First-principles data

Experimentally, Cs2PoI6 (Fm-3m) has a volume of 45.52 Å³/atom (diffraction). HSE predicts that Cs$_2$PoI$_6$ (Fm$\bar{3}$m, #225) has a volume of 49.0 Å³ per atom.
GGA-PBEsol gives La$_4$AsN$_3$ (Pm$\bar{3}$m, #221) a volume of 21.0 Å³ per atom.
HSE gives RuOs$_4$CrV$_6$ (Imm2, #44) a volume of 13.1 Å³ per atom.
GGA-PBEsol predicts that Au$_2$RhIr$_3$La$_4$ (Cm, #8) has a volume of 22.6 Å³ per atom.
r2SCAN+rVV10 gives Ga$_2$Zn$_2$Cu$_7$ (Imm2, #44) a volume of 12.6 Å³ per atom.
MACE-MPA-0 (machine-learned potential) gives TiNiGe (Pnma) a volume of 14.1 Å³ per atom.
r2SCAN+rVV10 predicts that Al$_5$Ni$_4$Ru (P4/mmm, #123) has a volume of 12.0 Å³ per atom.
Measurements on VLuO4 (I41/amd) find a volume of 12.80 Å³/atom (298 K, diffraction). r2SCAN+rVV10 gives scheelite-type VLuO$_4$ (I4$_1$/a, #88) a volume of 11.2 Å³ per atom.
PET-MAD-S 1.6+D3(BJ) (machine-learned potential) gives PbZn$_2$GeAs$_4$ (C2, #5) a volume of 24.1 Å³ per atom.
r²SCAN gives SrMg2PtIn (I4mm) a volume of 24.7 Å³ per atom.
As measured, MoSi2 (I4/mmm) has a volume of 13.42 Å³/atom (diffraction). MACE-MPA-0 (machine-learned potential) predicts that hexagonal MoSi$_2$ has a volume of 13.5 Å³ per atom.
r²SCAN predicts that Pd5Ag2 (C2/c) has a volume of 15.6 Å³ per atom.